First-principles data

With r2SCAN, we obtain for orthorhombic Mg₂ZnSe₂S [Cmc2₁] a specific heat at constant volume at 298 K of 0.450 J/g·K. In experiments on CuI (F-43m), the electronic permittivity is 4.84 and the refractive index is 2.437 (at 488 nm). Calculations on wurtzite CuI [P63mc] with HSE06 yield an optical dielectric constant of 5.07, an index of refraction of 2.25, a refractive index anisotropy (Δn) of 0.024, a reflectance R (hν < Eg) of 0.148 and an αel of 7.35 Å³ per formula unit. With r2SCAN, we obtain for Nb₂GaC MAX phase a Tc (μ* = 0.10) of 1.4 K and a Tc (μ* = 0.16) of 0.29 K. With r²SCAN + SOC, we obtain for holes in MgTe2O5 [Pbcn] an absolute Seebeck coefficient S(T = 300 K) at doping level N = 1e+18 cm⁻³ of 468 μV/K, an absolute Seebeck coefficient S(T = 300 K) at doping level N = 1e+19 cm⁻³ of 274 μV/K, an absolute Seebeck coefficient S(T = 300 K) at doping level N = 1e+20 cm⁻³ of 106 μV/K and an absolute Seebeck coefficient S(T = 300 K) at doping level N = 1e+21 cm⁻³ of 25 μV/K. Calculations on hole carriers in cristobalite-type BAsO₄ with HSE06 + SOC yield a maximum S²σ/τ at 300 K of 33 ×10¹⁰ W/(m K² s), a maximum S²σ/τ at 600 K of 48 ×10¹⁰ W/(m K² s) and a maximum S²σ/τ at 900 K of 45 ×10¹⁰ W/(m K² s). Calculations on orthorhombic Cs₂LiNd(BO₃)₂ [Pbcm] with r2SCAN yield a one-dimensional rms displacement of Cs atoms at 0 K of 0.046 Å, a one-dimensional rms displacement of Li atoms at 0 K of 0.080 Å, a one-dimensional rms displacement of Nd atoms at 0 K of 0.034 Å, a one-dimensional rms displacement of B atoms at 0 K of 0.055 Å and a one-dimensional rms displacement of O atoms at 0 K of 0.065 Å. Calculations on cubic Cu₃MoS₄ [P-43m] (at 300 K) with r2SCAN yield a phonon frequency at which cumulative κ_lat reaches 50% of the total of 37 cm-1 and a phonon frequency at which cumulative κ_lat reaches 90% of the total of 77 cm-1. With r²SCAN+U, we obtain for Cu2NiSiO5 [C2/m] (at 300 K) a phonon frequency at 50% of cumulative κ_lat (grain size 100 nm) of 70 cm-1 and a phonon frequency at 90% of cumulative κ_lat (grain size 100 nm) of 232 cm-1. With r2SCAN, we obtain for tetragonal Ce₂CdO₂Se₂ [P4₂/nmc] (at 300 K) a lattice heat conductivity of 4.2 W/mK, a lattice thermal conductivity κ_pure of isotopically pure material of 4.3 W/mK, a lattice thermal conductivity at a grain size of 100 nm of 3.1 W/mK, a lattice thermal diffusivity of 2.4 mm²/s, a constant-volume heat capacity of 1.75 MJ/(m³ K) and a specific-heat-weighted anharmonic phonon linewidth in percent of frequency of 2.3. With r²SCAN+U and HSE06, we obtain for rhombohedral NiRuF₆ [R-3] an optical dielectric constant of 2.85, an ionic part of the relative permittivity of 2.34, an index of refraction of 1.69, a refractive index anisotropy (Δn) of 0.036, a reflectance R (hν < Eg) of 0.066 and an αel of 8.81 Å³ per formula unit. With r2SCAN, we obtain for orthorhombic CuMnHfS₄ [Imma] (at 600 K) a 100 × F_cubic/F_harmonic at classical thermal displacements of 29, a Γ_4ph as a percentage of Γ_total for heat-carrying phonons of 19 and a tunnelling contribution as a percentage of thermal conductivity of 15. With r2SCAN, we obtain for monoclinic La₂O₂(SeO₄) [C2/c] a NN Se–O separation of 1.64 Å and a NN La–O separation of 2.38 Å.